{"formula": "(1 1 1)-oriented L12 MgAg3 surface", "case": "4.7 Å thick", "xc": "DFT-LDA", "remark": "doubtful", "density of states within about 0.2 eV of the Fermi energy [states/eV per atom]": 0.319}
{"formula": "CaMgO4 (calcium magnesium oxide)", "sg": "No. 14", "case": "(0 0 1) facet, 7.7 Å thick", "xc": "DFT (PBEsol)", "conduction band minimum below the vacuum level [eV]": 1.58}
{"formula": "Sb3GaSe2S2Te2", "sg": "No. 8", "xc": "DFT-LDA", "remark": "doubtful: it includes the strain energy of another functional's geometry", "formation energy [eV/atom]": -0.23}
{"formula": "Si2CGe", "sg": "No. 160", "case": "Ge_i[0] center, supercell of 28 atoms", "xc": "AM05", "density of states within about 0.4 eV of the Fermi energy [states/eV per atom]": 0.202}
{"formula": "Zr3Si3N8", "sg": "No. 146", "case": "Cu_i[0] center, supercell of 28 atoms", "xc": "optB88-vdW", "calculated widest gap in the density of states around EF [eV]": 2.332, "calculated E_gap (HOMO-LUMO) [eV]": 0.000}
{"formula": "TiCrN2", "sg": "P4/mmm", "xc": "DFT (PBEsol)", "softest optical mode frequency at q = 0 (negative if unstable) [1/cm]": 148.9}
{"formula": "3R-MoS2", "sg": "No. 160", "case": "sheet, 1 monolayer", "xc": "optB88-vdW", "valence band maximum below the vacuum level [eV]": 6.05, "expt.": "MoS2 (2H monolayer, P63/mmc): ionisation energy = 6.02 eV (monolayer, UPS)"}
{"formula": "ordered Mg2Sn0.5Si0.5O4", "sg": "No. 216", "case": "Sn_Mg[0] center, 28-atom supercell, referenced to the pure elements", "xc": "RPBE", "remark": "doubtful: it includes the strain energy of another functional's geometry", "defect formation enthalpy ΔHf [eV]": 5.94}